Simulation summary

CdHgS2 in Pmn2_1, #31, (100)-oriented surface, 4.2 Å thin film by RPBE => ionisation energy 5.8 eV
B2 KCl, (110)-oriented surface, 10.8 Å thin film by GGA-PBE => ionisation energy 5.6 eV [experiment: KCl (Fm-3m): ionisation energy = 8.6 eV (slow-electron absorption)]
NaBiCl4 in C2/m, #12, two-dimensional crystal, N = 2 layers by r2SCAN meta-GGA => ionisation energy 7.8 eV
MoO3-II in P2_1/m, #11, two-dimensional crystal, N = 2 layers by r2SCAN+rVV10 => ionisation energy 8.9 eV [experiment: MoO3 (Pnma): ionisation energy = 9.5 eV]